Computed values

crystal	symmetry	case	theory	cell volume per atom [Å3/atom]	experiment
Ge3Sb2SeTe5	R3m	-	vdW-DF3-opt1	28	-
Cd2Ir3Zr2	R-3m	under uniaxial strain of -1.2% in the [1-100] direction	PBEsol	18	-
La3SbAs2	Immm	-	r2SCAN	32	-
thortveitite (Sc2Si2O7)	C2/m	under uniaxial strain of +0.5% in the [001] direction	PBEsol	11	unstrained Sc2Si2O7 (C2/m): volume 11.47 Å³/atom (diffraction)
Al2PtHf6	P-62m	-	r2SCAN	20	-
chalcopyrite GaCuTe2	-	under uniaxial strain of +1% in the [100] direction	PBEsol	27	-
Ga2In2N3As	Pm	-	r2SCAN+SOC	16	-
ceria (CeO2)	Fm-3m	(111)-plane biaxial strain: +0.5%	LAK	14	unstrained CeO2 (Fm-3m): volume 13.19 Å³/atom (295 K, diffraction)